Calculated properties

| crystal | symmetry | case | functional | atomic volume [Å^3/atom] | experiment |
|---|---|---|---|---|---|
| Al₂GaPAs₂ | Imm2 | - | rev-vdW-DF2 | 22.6 | - |
| CoAgRu₅ | R3m | - | GGA-PBEsol | 13.5 | - |
| Ag₂Mn₂TiSe₆ | P3̄1m | - | GGA-PBEsol | 20.1 | - |
| Ti2AlSi2 | Immm | - | r²SCAN | 14.9 | - |
| CoAg₂Sn₄ | C2/m | - | PET-OMat-S (machine-learned potential) | 21.7 | - |
| B2 NiTi | Pm-3m | - | TPSS | 13.2 | NiTi (P21/m): volume = 13.73 Å³/atom (diffraction) |
| VMo₅ | Cmmm | - | r2SCAN+rVV10 | 15.1 | - |
| TaW₄TiN₆ | P6̄m2 | - | MACE-MPA-0 (machine-learned potential) | 10.0 | - |
| PtNi₂Ga | I4̄m2 | - | MACE-MPA-0 (machine-learned potential) | 12.8 | - |
| Ta16AgAu | C2/m | - | EAM (force field) | 18.2 | - |
| PbSbSe₂I | C2/m | - | GGA-PBEsol | 31.5 | - |
| Sc₂AsTe | P6₃/mmc | - | HSE | 22.6 | - |
| ZrTi₂S | Cmcm | - | PET-OMat-S (machine-learned potential) | 16.4 | - |
| AsNi₂GaO₆ | R3 | - | MACE-MPA-0 (machine-learned potential) | 10.0 | - |
| VPd2 | Immm | -2% biaxial strain in the (010) plane | r²SCAN | 13.9 | unstrained VPd2 (Immm): volume = 14.18 Å³/atom (diffraction) |
| Zn7Cu | Fmmm | -1.5% biaxial strain in the (010) plane | HSE | 14.4 | - |